Simulation summary

crystal, symmetry, functional, result, observed
Heusler MnRu2Ge, -, DFT-HSE06, a-axis length 5.977 Å, "a = 5.985 Å (L21, 298 K)"
TmAu3, Pmmn, PBE+D3, a-axis length 4.941 Å; unit-cell parameter b 6.000 Å; c-axis lattice parameter 5.085 Å, "a = 5.068, b = 6.03, c = 4.93 Å (diffraction, on the paper's own axes)"